First-principles data

Q: What does r2SCAN meta-GGA give for Bi replacing Cd (site 1 of 2) in Cd3ZnO4 (space group Pmn21, orthorhombic) (substituted fraction x = 1/12)?
A: The a-axis lattice constant is 7.158 Å, the unit cell dimension b is 6.115 Å, the unit-cell parameter c is 5.581 Å, the average nearest-neighbor distance at the 4-coordinate dopant site is 2.246 Å and the relative change in mean atomic volume is 1.662 %.

Task: estimate the r2SCAN meta-GGA result for Ga replacing Ge in BaPd3Ge (space group Imma, orthorhombic) (substituted fraction x = 1/6).
Answer: a-axis lattice constant 5.756 Å, unit cell dimension b 9.352 Å, unit-cell parameter c 8.099 Å, average nearest-neighbor distance at the 6-coordinate dopant site 2.532 Å and relative change in mean atomic volume 0.034 %

Task: estimate the r2SCAN+D3(BJ) result for P replacing S in Re2STe3 (space group P-1, triclinic) (substituted fraction x = 1/6).
Answer: a-axis lattice constant 6.906 Å, unit cell dimension b 6.834 Å, unit-cell parameter c 7.110 Å, average nearest-neighbor distance at the 3-coordinate dopant site 2.376 Å and relative change in mean atomic volume -1.448 %

Task: estimate the r2SCAN meta-GGA result for Ag replacing Sc in Sc2C (space group P-3m1, trigonal) (substituted fraction x = 1/18).
Answer: a-axis lattice constant 3.316 Å, unit-cell parameter c 5.607 Å, average nearest-neighbor distance at the 3-coordinate dopant site 2.434 Å and relative change in mean atomic volume -1.335 %

Q: What does r2SCAN meta-GGA give for Ti replacing Ta in TaCoSi (space group Pnma, orthorhombic) (substituted fraction x = 1/8)?
A: The a-axis lattice constant is 6.173 Å, the unit cell dimension b is 3.633 Å, the unit-cell parameter c is 6.958 Å, the average nearest-neighbor distance at the 11-coordinate dopant site is 2.715 Å and the relative change in mean atomic volume is -0.261 %.

Q: What does r2SCAN+D3(BJ) give for TaWMo2Se8 (space group Cm, monoclinic)?
A: The a-axis lattice constant is 26.46 Å, the unit cell dimension b is 3.341 Å and the unit-cell parameter c is 5.793 Å.

Task: estimate the r2SCAN meta-GGA result for Y5RuIn4 (space group P4/mmm, tetragonal).
Answer: a-axis lattice constant 3.553 Å and unit-cell parameter c 19.84 Å

Q: What does HSE06 hybrid DFT give for S replacing O (site 3 of 4) in LiHZnCO4 (space group Pmn21, orthorhombic) (substituted fraction x = 1/16)?
A: The a-axis lattice constant is 3.354 Å, the unit cell dimension b is 5.464 Å, the unit-cell parameter c is 9.670 Å, the mean nearest-neighbor distance dNN of the dopant site is 1.721 Å and the relative change in mean atomic volume is 4.505 %.

Task: estimate the r2SCAN meta-GGA result for Mg2Cd3S5 (space group R-3m).
Answer: a-axis lattice constant 3.789 Å and unit-cell parameter c 46.48 Å

Q: What does r2SCAN meta-GGA give for Ga replacing Ge in GeSi4C5 (space group C2, monoclinic) (substituted fraction x = 1/4)?
A: The a-axis lattice constant is 9.950 Å, the unit cell dimension b is 4.444 Å, the unit-cell parameter c is 7.043 Å, the average nearest-neighbor distance at the 2-coordinate dopant site is 2.033 Å and the relative change in mean atomic volume is -0.048 %.

Q: What does r2SCAN meta-GGA give for C replacing N in SrIrBN (space group P4/nmm, tetragonal) (substituted fraction x = 1/8)?
A: The a-axis lattice constant is 3.785 Å, the unit-cell parameter c is 8.070 Å, the mean nearest-neighbor distance dNN of the dopant site is 1.468 Å and the relative change in mean atomic volume is 0.789 %.

Q: What does r2SCAN meta-GGA give for MnFe2Ni3 (space group C2/m, monoclinic)?
A: The a-axis lattice constant is 8.252 Å, the unit cell dimension b is 2.582 Å, the unit-cell parameter c is 7.169 Å, the density ρ is 8.140 g/cm3, the nearest-neighbor distance averaged over all atoms is 2.500 Å and the β (conventional cell) is 113.7 degrees.

Q: What does r2SCAN meta-GGA give for K2PtCl6-type K2SiH6?
A: The a-axis lattice constant is 7.747 Å.
In experiments on it, a = 7.843 Å (powder X-ray diffraction).

Task: estimate the r2SCAN meta-GGA result for Zn replacing Cd (site 4 of 4) in Cd4HgSeTe4 (space group Cm, monoclinic) (substituted fraction x = 1/12).
Answer: a-axis lattice constant 7.901 Å, unit cell dimension b 4.562 Å, unit-cell parameter c 18.76 Å, average nearest-neighbor distance at the 4-coordinate dopant site 2.663 Å and relative change in mean atomic volume -1.411 %

Q: What does r2SCAN meta-GGA give for Rh5Te8 (space group P-3m1, trigonal)?
A: The a-axis lattice constant is 7.950 Å and the unit-cell parameter c is 5.591 Å.

Task: estimate the r2SCAN meta-GGA result for Y3Pd2 (space group P4/mbm, tetragonal).
Answer: a-axis lattice constant 7.733 Å, unit-cell parameter c 4.031 Å, density ρ 6.608 g/cm3, nearest-neighbor distance averaged over all atoms 2.970 Å and separation of the closest pair of atoms 2.913 Å

Q: What does r2SCAN meta-GGA give for AgBiTe2 (space group R-3m, rhombohedral)?
A: The a-axis lattice constant is 4.407 Å and the unit-cell parameter c is 21.12 Å.

Q: What does r2SCAN meta-GGA give for PtPd4InGe (space group P4/mmm)?
A: The a-axis lattice constant is 4.013 Å and the unit-cell parameter c is 7.026 Å.

Q: What does r2SCAN meta-GGA give for MgZnSn2As4 (space group I-4)?
A: The a-axis lattice constant is 5.971 Å and the unit-cell parameter c is 11.87 Å.

Task: estimate the r2SCAN meta-GGA result for Ca replacing Ba in BaAg2Sb2 (space group Cmme, orthorhombic) (substituted fraction x = 1/6).
Answer: a-axis lattice constant 6.764 Å, unit cell dimension b 6.745 Å, unit-cell parameter c 11.85 Å, average nearest-neighbor distance at the 16-coordinate dopant site 3.716 Å and relative change in mean atomic volume -1.087 %

Q: What does r2SCAN meta-GGA give for Cd substituting for Ga in Ba2PtPdGa6 (space group R-3m) (1 in 18)?
A: The a-axis lattice constant is 6.610 Å, the unit-cell parameter c is 17.98 Å, the average nearest-neighbor distance at the 6-coordinate dopant site is 2.839 Å and the relative change in mean atomic volume is 1.190 %.

Q: What does r2SCAN meta-GGA give for Ru replacing Si in K2NiF4-type Ca2SiO4 (substituted fraction x = 1/5)?
A: The a-axis lattice constant is 3.640 Å, the unit-cell parameter c is 11.63 Å, the average nearest-neighbor distance at the 6-coordinate dopant site is 1.951 Å and the relative change in mean atomic volume is 4.106 %.

Q: What does HSE06 hybrid DFT give for SrNi2ZnF8 (space group Cmmm)?
A: The a-axis lattice constant is 6.828 Å, the unit cell dimension b is 7.084 Å, the unit-cell parameter c is 6.566 Å, the density ρ is 4.417 g/cm3, the nearest-neighbor distance averaged over all atoms is 2.052 Å and the separation of the closest pair of atoms is 1.988 Å.

Task: estimate the r2SCAN meta-GGA result for Sc replacing Ti in TiSiC2 (space group Pmc21, orthorhombic) (substituted fraction x = 1/8).
Answer: a-axis lattice constant 3.262 Å, unit cell dimension b 5.984 Å, unit-cell parameter c 4.692 Å, average nearest-neighbor distance at the 5-coordinate dopant site 2.252 Å and relative change in mean atomic volume 0.105 %